How well do first-principles methods describe CsErSiS4 (P212121)?

### Volume
| source | value | notes |
|---|---|---|
| experiment | 26.51 Å³/atom | diffraction |
| r2SCAN+rVV10 | 26.02 Å³/atom | calculated |
| HSEsol | 25.92 Å³/atom | calculated |